YInGa2O6 (P-3m1, No. 164), +3% (0001) biaxial strain, out-of-plane dimension fixed
functional: DFT (PBEsol)
reciprocal of the direction-averaged inverse hole effective mass: 1.918 m0
strain energy: 23.35 meV/atom
half-trace of the in-plane stress tensor (compression negative): 10.07 GPa

NiCu (P-6m2), on the lattice of NiPt
functional: DFT (r2SCAN)
remark: doubtful
net magnetization: 0.2 μB per atom

WReO6, freestanding sheet
functional: DFT (PBE)
remark: doubtful
formation energy from the elements: -1.7 eV/atom

Nb5C6 (P63/mcm), +1.8% shear strain between [11-20] and [0001]
functional: DFT (PBEsol)
D(E) averaged from about 0.4 eV below to about 0.4 eV above EF: 0.342 states/eV per atom
strain energy: 1.780 meV/atom
τ_shear: 2.712 GPa

ordered GaTe0.5Se0.5, freestanding sheet
functional: DFT (r2SCAN)
lowest zone-centre optic mode frequency (negative when imaginary): 51.79 cm⁻¹

ordered Zr0.25Ti0.75O2 (Cm, No. 8)
functional: hybrid DFT (HSE06)
calculated minimum direct band gap: 4.531 eV

rhombohedral Al4C3 (R-3m), +4.5% biaxial strain in the (0001) plane
functional: DFT (r2SCAN)
reciprocal of the direction-averaged inverse hole effective mass: 0.656 m0

ordered Sn0.75Si0.25C (P-43m, No. 215)
functional: PET-OMat-S (machine-learned potential)
bulk modulus B: 143 GPa

ZnAl2ZrN4 (Pm, No. 6), under 9 GPa pressure
functional: GLLB-SC
remark: doubtful
reciprocal of the direction-averaged inverse hole effective mass: 2.271 m0

α-Bi, under 3 GPa pressure
functional: DFT (PBE)
mean atomic volume: 34 A^3/atom
measured: Bi (R-3m) at ambient pressure: volume = 35.38 Å³/atom (diffraction)

AgLiCl2 (R-3m, No. 166)
functional: DFT (PBE)
mean atomic volume: 20 A^3/atom

Hf3S4Se2 (P-3m1, No. 164), biaxially strained by +1% in the (0001) plane
functional: rev-vdW-DF2
strain energy: 2.276 meV/atom
half-trace of the in-plane stress tensor (compression negative): 1.547 GPa

ordered In0.25Ga0.25Al0.5P (R3m, No. 160), biaxially strained by -1% in the (0001) plane
functional: PET-OMAD-S (machine-learned potential)
remark: without LO-TO splitting
ω_max(Γ): 454 cm⁻¹

Sc2ZrN2S2 (P-6m2, No. 187)
functional: HSEsol
calculated band gap: 1.6 eV

HfGeZr2O8 (P1, No. 1), -0.75% strain applied along the [100] axis
functional: DFT (PBE)
a-axis length: 5.036 Å
b-axis length: 5.120 Å
lattice constant c: 5.409 Å
ρ: 6.755 g/cm3
mean nearest-neighbour distance: 1.962 Å
minimum first-shell distance around Ge: 1.827 Å

Sn3SSe5, freestanding sheet, under an in-plane biaxial strain of +1%
functional: RPBE
calculated minimum direct band gap: 0.966 eV

HInO2 (Pmn21, No. 31)
functional: DFT (PBEsol)
calculated band gap: 2.0 eV
measured: optical gap = 3.7 eV (at an unstated temperature, by diffuse reflectance, on a powder)

KLaRu2O6 (P4/mmm, No. 123)
functional: DFT (r2SCAN)
D(E) averaged from about 0.2 eV below to about 0.2 eV above EF: 0.294 states/eV per atom
spin polarisation near the Fermi level: -61.78 %
maximum spin magnetic moment on a single atom: 1.427 μB

AuO2 (Fmmm), started as Fmmm (form 1)
functional: DFT (r2SCAN)
D(E) averaged from about 0.2 eV below to about 0.2 eV above EF: 0.758 states/eV per atom
average band velocity magnitude at EF: 2.522 10⁵ m/s

ordered Hf0.5Zr0.5PBr, freestanding sheet, at the lattice parameters of HfZrP2Cl2
functional: DFT (PBEsol)
remark: doubtful
ionization potential: 6.5 eV

NaLaZn2Cd2P4 (Pm, No. 6), +1% strain applied along the [010] axis
functional: DFT (PBEsol)
strain energy: 0.632 meV/atom
uniaxial tensile stress (negative in compression): 1.082 GPa

LaCrGe3 (P63/mmc, No. 194)
functional: CHGNet 0.3.0 (machine-learned potential)
mean atomic volume: 19 A^3/atom
measured: volume = 19.20 Å³/atom (295 K, diffraction)

ordered W0.25Mo0.75Te2 (P-6m2, No. 187)
functional: DFT-LDA
formation energy from the elements: -0.2 eV/atom

MoSe2, freestanding sheet
functional: HSE06@PBE
EA: 3.5 eV

Ba2SrTi3O9 (P3m1, No. 156), +2% strain applied along the [1-100] axis
functional: rigid-ion Morse (force field)
remark: doubtful
mean atomic volume: 13 A^3/atom

CaGaScN2 (R3m, No. 160)
functional: DFT (PBE)
remark: doubtful
reciprocal of the direction-averaged inverse hole effective mass: 1.413 m0

Ca2ZrPtO6 (C2/m)
functional: PET-OMat-S (machine-learned potential)
remark: without LO-TO splitting
ω_max(Γ): 684 cm⁻¹

LiCaIn2 (F-43m, No. 216)
functional: MACE-MPA-0 (machine-learned potential)
formation energy from the elements: -0.3 eV/atom

GdPd3 (Pm-3m, No. 221), biaxially strained by -0.8% in the (110) plane
functional: MACE-MPA-0 (machine-learned potential)
mean atomic volume: 18 A^3/atom
measured: unstrained GdPd3 (Pm-3m): volume = 16.98 Å³/atom (diffraction)

TlInV2O6 (R-3, No. 148), R-3 site ordering, fraction of unlike pairs = 0%
functional: PBE0
calculated band gap: 3.5 eV

Li2TeO3 (Cc)
functional: HSE06@PBE
calculated band gap: 3.8 eV

c-Si
functional: DFT (r2SCAN)
shear modulus (VRH average): 69.35 GPa
isotropic Young's modulus in the Voigt–Reuss–Hill (VRH) scheme: 168.1 GPa
c11: 168.6 GPa
c12: 61.63 GPa
c44: 82.53 GPa
measured: shear modulus = 66.2 GPa, Young's modulus = 161 GPa (polycrystal, polysilicon), C11 = 165.6 GPa (298 K), C12 = 63.9 GPa (diamond, single crystal, pure), C44 = 80 GPa (cubic)